DFT results

GGA-PBEsol gives HfTiGe (I4/mmm) a compression modulus of 141 GPa. GGA-PBEsol predicts that Ga$_{2}$B$_{2}$P$_{3}$Sb (R3m) has a length of lattice vector a of 3.646 Å, a unit-cell parameter c of 36.14 Å, a density of 4.500 g/cm^3 and a mean distance to the closest neighbouring atom of 2.113 Å. HSE predicts that Zn$_{2}$Ga$_{2}$O$_{5}$ (R3m) ((10$\bar{1}$0) plane strained biaxially by +3%) has a calculated band gap of 2.73 eV. BLYP gives In$_{2}$GaAl$_{2}$P$_{5}$ (I$\bar{4}$m2) a volume of 24.0 A^3/atom. optB88-vdW gives VPt (P4/mmm) (-1% uniaxial strain along [001]) a volume of 14.3 A^3/atom. Measurements on unstrained VPt (P4/mmm) find a volume of 14.08 Å³/atom (diffraction). r²SCAN+rVV10 gives CdB$_{2}$TiO$_{6}$ (R$\bar{3}$) a calculated band gap of 3.19 eV. HISS predicts that BaSe$_{2}$S (P$\bar{4}$2$_{1}$m) has a θ$_{D}$ from the mean sound velocity of 217.8 K. HSE predicts that NbRhNi (I4mm) has an average DOS within approximately ±0.2 eV of the Fermi level of 0.319 states/eV per atom and a Fermi velocity averaged over the Fermi surface of 4.792 10⁵ m/s. PET-MAD-S 1.6 (machine-learned potential) gives CuGaSeS (I2$_{1}$2$_{1}$2$_{1}$) a volume of 20.2 A^3/atom. TASK predicts that Al$_{2}$B$_{3}$N$_{4}$P (Imm2) (remark: doubtful) has a direction-averaged hole mass m$_{h}$ (harmonic mean) of 0.384 m_0. DD-r²SCANH predicts that Fr$_{4}$CuBr$_{3}$ (Cmmm) has a calculated band gap of 3.64 eV. r²SCAN predicts that ScY$_{2}$AlN$_{4}$ (R$\bar{3}$m) has a density of 5.188 g/cm^3, a mean distance to the closest neighbouring atom of 2.271 Å, a length of lattice vector a of 3.269 Å, a unit-cell parameter c of 31.72 Å and an average of the 6 shortest interatomic distances from the Y site of 2.376 Å.